Compound & Space group & System & experimental value & Functional & Remark & Mean atomic volume [A^3/atom] \\
\hline
Zn$_{3}$CdS$_{2}$Te$_{2}$ & Cmm2 & +2% equibiaxial strain in (010) & - & DFT-r2SCAN & - & 25.9 \\
simple cubic Bi & Pm-3m & at 2 GPa & Bi (R-3m) at ambient pressure: volume = 35.38 Å³/atom (diffraction) & r2SCAN+rVV10 & - & 32.9 \\
Ni$_{5}$Co$_{6}$Rh & P3m1 & [0001] axis strained uniaxially by +1.6% & - & MACE-MPA-0 (machine-learned potential) & - & 11.4 \\
TiCuBaO$_{4}$ & I4mm & under 8 GPa & - & DFT (LDA) & - & 11.5 \\
AlTi$_{2}$N$_{3}$ & P$\bar{3}$m1 & under 8 GPa & - & DFT-r2SCAN & - & 8.9 \\
cubic tungsten trioxide & - & - & WO3 (P21/c): volume = 13.24 Å³/atom (diffraction) & PET-OMAD-S (machine-learned potential) & - & 13.8 \\
Ti$_{2}$ZrCa$_{3}$O$_{9}$ & P4/mmm & - & - & MACE-MPA-0 (machine-learned potential) & - & 12.7 \\
ZnCdTe$_{2}$ & P$\bar{4}$m2 & +2.4% equibiaxial strain in (110) & - & PBE+D3(BJ) & - & 31.8 \\
MgPd & P4/mmm & - & MgPd (Pm-3m): volume = 15.19 Å³/atom (diffraction) & DFT-PBE & - & 16.5 \\
CrTaCN & P3m1 & - & - & DFT-PBEsol & - & 9.6 \\
Zn$_{3}$Mg$_{2}$O$_{5}$ & Imm2 & -2.25% equibiaxial strain in (001) & - & PET-OMAD-S (machine-learned potential) & - & 11.7 \\
shandite-type Pb$_{2}$Ni$_{3}$Se$_{2}$ & - & - & volume = 18.59 Å³/atom (diffraction) & DFT-PBE & - & 19.9 \\
In$_{2}$AlScO$_{6}$ & R3 & [0001] axis strained uniaxially by -4.5% & - & DFT-PBEsol & - & 11.0 \\
IrSi (iridium monosilicide) & Pm$\bar{3}$m & - & IrSi (Pnma): volume = 13.99 Å³/atom (diffraction) & PET-OMat-S (machine-learned potential) & - & 13.5 \\
Cd$_{2}$SSe & R3m & +2% equibiaxial strain in (0001) & - & PBE+D3(BJ) & - & 27.5 \\
CoP3 & Im-3 & - & volume = 14.33 Å³/atom (diffraction) & SevenNet-0 (machine-learned potential) & - & 14.4 \\
ZnCdSSe & P3m1 & +1% equibiaxial strain in (0001) & - & PBEsol+U & - & 23.6 \\
In$_{4}$Pd$_{4}$Eu$_{3}$ & I$\bar{4}$3m & - & - & MACE-MPA-0 (machine-learned potential) & - & 25.5 \\
PbGe3 & P-6m2 & - & - & r2SCAN+rVV10 & - & 27.0 \\
Zn (zinc) & Fmmm & - & Zn (P63/mmc): volume = 15.21 Å³/atom (diffraction) & DFT-PBEsol & - & 14.6 \\
Fe3Co3Ni2 & Pmmm & - & - & EAM (force field) & - & 11.3 \\
In$_{2}$MnSr$_{2}$O$_{6}$ & I4/mmm & - & - & PBE+U & - & 14.7 \\
Zr$_{2}$FeNaO$_{6}$ & Amm2 & - & - & DFT-PBEsol & not the ground state & 13.9 \\
AlGa$_{2}$As$_{3}$ & I$\bar{4}$m2 & - & - & DFT-r2SCAN & - & 22.9 \\